Compound  Space group  System  Method  Remark  Result  experimental value
Al<sub>2</sub>BGa<sub>2</sub>P<sub>5</sub>  #160  R3m chemical order, 29% hetero-pairs  DFT-HSE06  -  relative energy taking the R3m atomic ordering with 43% unlike-species pairs as zero 1.608 meV atom⁻¹  -
intermetallic FePtPdCu  #119  -  MACE-MPA-0 (machine-learned potential)  -  Hill shear modulus 77.99 GPa; E<sub>Hill</sub> 206.1 GPa; c<sub>11</sub> 262.0 GPa; c<sub>12</sub> 140.5 GPa; c<sub>13</sub> 167.9 GPa; c<sub>33</sub> 253.1 GPa  -
lead mercury sulfide (Pb<sub>3</sub>HgS<sub>4</sub>)  #123  -  DFT-PBEsol  -  formation enthalpy -0.4 eV per atom  -
Al<sub>2</sub>MgSiZn  #107  uniaxial [110] strain of +2%  DFT-r2SCAN  -  R at 589 nm 55.38 %; real refractive index (589 nm) 5.475; extinction coefficient k at 589 nm 2.675; extinction coefficient k at 193 nm 2.269  -
AlB<sub>2</sub>N<sub>3</sub>  #176  -  rVV10  -  harmonic mean of the directional hole effective masses 1.253 m_e  -
tin molybdenum sulfide (SnMoS<sub>4</sub>)  #8  constrained to the SnMoSe<sub>4</sub> lattice  rev-vdW-DF2  doubtful: the average over energy may be far from the value at the Fermi level itself, and can even change the other way  D(E) averaged from about 0.2 eV below to about 0.2 eV above E<sub>F</sub> 0.437 states/eV per atom  -
RuO4  C2/c  at 1.5 GPa  MACE-MPA-0+D3(BJ) (machine-learned potential)  -  volume 15 Å3/atom  -
GeO<sub>8</sub>Sb<sub>2</sub>Sr  #12  -  DFT-r2SCAN  -  bulk modulus B 57 GPa  -
C<sub>8</sub>H<sub>10</sub>N<sub>2</sub>O<sub>6</sub>  #1  -  PET-MAD-S 1.6+D3(BJ) (machine-learned potential)  -  volume 9 Å3/atom  volume = 9.63 Å³/atom (293 K, diffraction)
intermetallic TaNb<sub>2</sub>Ni<sub>2</sub>Al<sub>7</sub>  #8  under biaxial strain of -1% in the (100) plane  DFT-r2SCAN  -  volume 15 Å3/atom  -
ordered Ba<sub>0.5</sub>Sr<sub>0.5</sub>TeO<sub>4</sub>  #164  -  DFT-r2SCAN  -  electron effective mass m* 0.54 m_e  -
BaSrYNbO6  I-4  -  DFT-PBEsol  doubtful: two programs disagree under PBEsol  harmonic mean of the directional hole effective masses 3.568 m_e  -
A15 GeV<sub>3</sub>  #223  strained +5.4% in shear between [110] and [001]  HISS  -  D(E) averaged from about 0.2 eV below to about 0.2 eV above E<sub>F</sub> 0.656 states/eV per atom; strain energy per atom 3.490 meV atom⁻¹; shear stress 1.248 GPa  -
tin silicide (SnSi<sub>5</sub>)  #21  -  MACE-MPA-0 (machine-learned potential)  -  Hill shear modulus 37.77 GPa; E<sub>Hill</sub> 97.78 GPa; Poisson's ratio ν<sub>H</sub> in the Hill approximation 0.294; empirically estimated Vickers hardness 5.704 GPa; longitudinal sound speed in the polycrystalline material 6.414 km/s; transverse wave speed c<sub>T</sub> in a polycrystalline solid 3.463 km/s  -
SSc<sub>2</sub>Te<sub>2</sub>  #8  -  r²SCAN+D3(BJ)  -  average distance from the Sc site to its first coordination shell 2.744 Å  -
vanadium oxytrifluoride  #39  -  HSE06+D3(BJ)  -  computed smallest direct gap 4.667 eV  -
selenium dioxide  #26  +2% biaxial strain in (010), no Poisson relaxation  DSH  -  strong-absorption onset (α = 10 μm⁻¹) 6.938 eV; R at 589 nm 9.420 %; real refractive index (589 nm) 1.886; extinction coefficient k at 589 nm 0.000; real refractive index (193 nm) 2.424; extinction coefficient k at 193 nm 0.000  unstrained SeO2 (P42/mbc): refractive index = 1.76 (at 589 nm)
intermetallic Fe<sub>2</sub>PtPd<sub>4</sub>Ni<sub>5</sub>  #6  +2.25% biaxial strain in (001), no Poisson relaxation  DFT-PBEsol  -  D(E) averaged from about 0.4 eV below to about 0.4 eV above E<sub>F</sub> 1.089 states/eV per atom; spin polarisation of the electronic states near the Fermi level -52.05 %; max. atomic spin moment m<sub>s</sub> 3.087 Bohr magnetons; strain energy per atom 17.31 meV atom⁻¹; mean in-plane normal stress in the tension-positive convention 9.425 GPa  -
LaYFe2CGe2  Cm  -  PET-OMat-S (machine-learned potential)  -  Hill shear modulus 55.12 GPa; E<sub>Hill</sub> 139.0 GPa; Poisson's ratio ν<sub>H</sub> in the Hill approximation 0.261; longitudinal sound speed in the polycrystalline material 4.996 km/s; transverse wave speed c<sub>T</sub> in a polycrystalline solid 2.843 km/s; Θ<sub>D</sub> (elastic) 363.9 K  -
intermetallic VIr<sub>2</sub>  #63  -  SevenNet-0 (machine-learned potential)  -  formation enthalpy -0.5 eV per atom  -
titanium gallium nitride (Ti<sub>6</sub>Ga<sub>2</sub>N)  #225  -  DFT-HSE06  -  formation enthalpy -0.7 eV per atom  -
magnesium nickel silicide (MgNi<sub>2</sub>Si<sub>3</sub>)  #139  -  PET-OMat-S (machine-learned potential)  -  Hill shear modulus 29.28 GPa; E<sub>Hill</sub> 80.92 GPa; c<sub>11</sub> 156.3 GPa; c<sub>12</sub> 59.12 GPa; c<sub>13</sub> 112.5 GPa; c<sub>33</sub> 209.8 GPa  -
carbon diselenide  #136  p = 0.5 GPa, P41212 before relaxation  r²SCAN+D3(BJ)  -  enthalpy relative to the Cmce phase 17.95 meV atom⁻¹  -
AgAu3Pb  C2/c  -  BEEF-vdW  doubtful: it relaxed to a cell whose proportions differ from the given one's by over 8%  computed energy band gap 0.0 eV  -
ordered In<sub>0.5</sub>Al<sub>0.5</sub>P<sub>0.25</sub>Sb<sub>0.75</sub>  #115  -  DFT (LDA)  doubtful: the gap is so narrow that the bands may be inverted  electron effective mass m* 0.03 m_e  -
S<sub>4</sub>Te<sub>3</sub>Y<sub>4</sub>  #12  -  M06-HF  -  computed smallest direct gap 7.074 eV  -
Hg<sub>4</sub>PbS<sub>3</sub>Se<sub>2</sub>  #44  -  OFR2  -  computed energy band gap 0.2 eV  -
magnesium sulfide  #186  initial space group P63mc  PET-OMAD-S (machine-learned potential)  -  bulk modulus B 56 GPa  MgS (Fm-3m): bulk modulus = 78.9 GPa (powder, high-pressure equation of state)
Ba2Ag6In  P-3m1  -  TM  -  R at 589 nm 67.40 %; real refractive index (589 nm) 1.563; extinction coefficient k at 589 nm 3.551; real refractive index (193 nm) 0.876; extinction coefficient k at 193 nm 1.447  -
magnesium mercury beryllium telluride (MgHg<sub>2</sub>Be<sub>2</sub>Te<sub>5</sub>)  #44  -  DFT-r2SCAN  -  electron effective mass m* 0.13 m_e  -
Ge3SSe5  P31m  on the lattice of Pt3SSe5  rev-vdW-DF2  -  D(E) averaged from about 0.2 eV below to about 0.2 eV above E<sub>F</sub> 0.421 states/eV per atom  -
platinum copper antimonide (Pt<sub>6</sub>CuSb)  #123  P4/mmm chemical order, 33% hetero-pairs  HSEsol  -  D(E) averaged from about 0.4 eV below to about 0.4 eV above E<sub>F</sub> 0.524 states/eV per atom  -